crystal & space group & system & method & computed band gap [eV] & expt. \\
\hline
CdCN$_{2}$ & R$\bar{3}$m, rhombohedral & - & M05-2X & 6.32 & - \\
TiNbAl & P6$_{3}$/mmc, hexagonal & - & HISS & 0.00 & - \\
Cs$_{2}$AgAs & Cmcm, orthorhombic & - & hybrid DFT (HSE06) & 1.64 & - \\
RaAl$_{2}$H$_{6}$ & R3m, rhombohedral & - & DD-RSH-CAM & 3.78 & - \\
Ti$_{3}$RuZnCd & I4/mmm, tetragonal & - & WC & 0.00 & - \\
InAl$_{3}$P$_{2}$As$_{2}$ & R3m, rhombohedral & at 4 gigapascals & DD-PBE0 & 1.85 & - \\
CaAl2TiO6 & R3 & - & GW (G₀W₀@HSE06) & 5.95 & - \\
Ba$_{2}$BiNbO$_{6}$ & R$\bar{3}$, rhombohedral & - & hybrid DFT (HSE06) & 3.17 & Ba2BiNbO6 (double perovskite, R-3): band gap = 2.8 eV (film, 300 K, UV-vis-NIR absorption) \\